{"compound": "filled skutterudite CeRu4P12", "system": "at 6 GPa", "method": "MACE-MPA-0 (machine-learned potential)", "volume [A^3/atom]": 15.0}
{"compound": "β-Ga2O3", "space_group": "C2/m", "method": "GFN1-xTB (tight binding)", "volume [A^3/atom]": 11.2, "experimental value": "volume 10.44 Å³/atom (273 K, diffraction)"}
{"compound": "Sn3STe2", "space_group": "P-3m1", "system": "+2% uniaxial strain along [0001]", "method": "PBE", "volume [A^3/atom]": 30.2}
{"compound": "WTiSi2", "space_group": "Pmc21", "system": "+1.5% uniaxial strain along [010]", "method": "PET-OMat-S (machine-learned potential)", "volume [A^3/atom]": 14.6}
{"compound": "CdHgZnS3", "space_group": "P3m1", "method": "PBE", "volume [A^3/atom]": 24.3}
{"compound": "wurtzite CdTe", "space_group": "P63mc", "method": "PBE", "volume [A^3/atom]": 35.9, "experimental value": "CdTe (F-43m): volume 34.01 Å³/atom (diffraction)"}
{"compound": "WPt", "space_group": "P4/mmm", "method": "PBE", "volume [A^3/atom]": 15.6}
{"compound": "rutile-type ZnF2", "system": "+0.8% uniaxial strain along [100]", "method": "MACE-MPA-0+D3(BJ) (machine-learned potential)", "volume [A^3/atom]": 12.1, "experimental value": "unstrained ZnF2 (P42/mnm): volume 11.55 Å³/atom (diffraction)"}
{"compound": "Hg3Zn5S8", "space_group": "P3m1", "system": "+3% biaxial strain in the (0001) plane", "method": "AM05", "volume [A^3/atom]": 22.7}
{"compound": "Si3GeO8", "space_group": "Pmmm", "method": "rigid-ion Morse (force field)", "volume [A^3/atom]": 8.6}
{"compound": "MgTe", "space_group": "P63mc", "system": "at 1.5 GPa", "method": "PBE", "volume [A^3/atom]": 33.1}
{"compound": "Cu2TlSe2", "space_group": "I4/mmm", "system": "+1.2% biaxial strain in the (100) plane", "method": "PBEsol", "volume [A^3/atom]": 20.5}
{"compound": "In3AlAs4", "space_group": "Cc", "method": "PBE", "volume [A^3/atom]": 28.0}
{"compound": "AlB5N3P3", "space_group": "Amm2", "system": "at 3 GPa", "method": "r²SCAN+rVV10", "volume [A^3/atom]": 11.6}
{"compound": "SnCd4SeTe4", "space_group": "R3m", "method": "PBEsol", "volume [A^3/atom]": 26.8}
{"compound": "ScCl2", "space_group": "Fm-3m", "method": "PBE", "volume [A^3/atom]": 21.8}
{"compound": "TaNbSb2", "space_group": "Pc", "method": "PBEsol", "volume [A^3/atom]": 20.7}
{"compound": "CdSnSe2", "space_group": "R-3m", "method": "PET-OMat-S (machine-learned potential)", "volume [A^3/atom]": 25.9}
{"compound": "KBiTi2O6", "space_group": "I-42m", "method": "r2SCAN", "volume [A^3/atom]": 11.7}
{"compound": "CoNi2Cu2", "space_group": "R3m", "system": "-1% biaxial strain in the (0001) plane", "method": "EAM (force field)", "volume [A^3/atom]": 11.1}
{"compound": "MgZnO2", "space_group": "Cm", "system": "at 12 GPa", "method": "PBEsol", "volume [A^3/atom]": 10.9}
{"compound": "CdSiN2", "space_group": "P-6m2", "method": "PBE+D3(BJ)", "volume [A^3/atom]": 14.4}
{"compound": "HfFe2", "space_group": "Fd-3m", "method": "r2SCAN", "volume [A^3/atom]": 14.5}
{"compound": "Ru", "space_group": "Im-3m", "method": "PBEsol", "volume [A^3/atom]": 13.7, "experimental value": "Ru (P63/mmc): volume 13.57 Å³/atom (diffraction)"}
{"compound": "RbCoS2O8", "space_group": "C2/m", "method": "PBE+U", "volume [A^3/atom]": 15.9}
{"compound": "AlB7N8", "space_group": "Cmm2", "method": "PBE+D3(BJ)", "volume [A^3/atom]": 9.2}
{"compound": "cubic CaVO3", "space_group": "Pm-3m", "system": "at 6 GPa", "method": "PBE", "volume [A^3/atom]": 10.7}
{"compound": "W3ReS4Se4", "space_group": "P3m1", "system": "at 4 GPa", "method": "PBE+D3(BJ)", "volume [A^3/atom]": 17.4}
{"compound": "Ni4HgGe", "space_group": "P-6m2", "method": "PET-OMat-S (machine-learned potential)", "volume [A^3/atom]": 13.1}
{"compound": "Zr5C2N3", "space_group": "R-3m", "method": "r2SCAN", "volume [A^3/atom]": 12.5}
{"compound": "NaAgClI", "space_group": "P4/mmm", "method": "r²SCAN+D3(BJ)", "volume [A^3/atom]": 25.9}
{"compound": "SnGeSi2O8", "space_group": "Pmmm", "method": "rSCAN", "volume [A^3/atom]": 9.3}